First-principles data

Sr2MnTiO6 (space group No. 127) by hybrid DFT (HSE06) => calculated band gap Eg 1.82 eV
Rb2In3Re5O20 (space group No. 5) by DFT (r2SCAN) => calculated band gap Eg 2.41 eV
FeNi3Pt2 (space group No. 65) by DFT (r2SCAN) => calculated band gap Eg 0.00 eV
(H3O)3(N2O5)(NO3)3 (space group No. 1) by hybrid DFT (HSE06) => calculated band gap Eg 5.05 eV
barium metavanadate (space group No. 21) by hybrid DFT (HSE06) => calculated band gap Eg 4.34 eV
LaGd5Al6O18 (space group No. 11) by hybrid DFT (HSE06) => calculated band gap Eg 6.47 eV
beta-lutetium pyrosilicate by G0W0 with spin-orbit coupling => calculated band gap Eg 7.49 eV; vs observed: optical gap 7.15 eV (10 K, exciton peak in synchrotron VUV luminescence excitation)
BiGeSe2I (space group No. 186) by hybrid DFT (HSE06) => calculated band gap Eg 1.65 eV
Ir2TiAl (space group No. 139) by DFT (r2SCAN) => calculated band gap Eg 0.00 eV
Ag2HgGeTeS3 (space group No. 8) by r²SCAN+rVV10 => calculated band gap Eg 0.23 eV
Ba2ZnSe3 (space group No. 62) by r²SCAN+rVV10 => calculated band gap Eg 2.12 eV
Sr4AsI5 (space group P2/m) by G0W0 with spin-orbit coupling => calculated band gap Eg 3.14 eV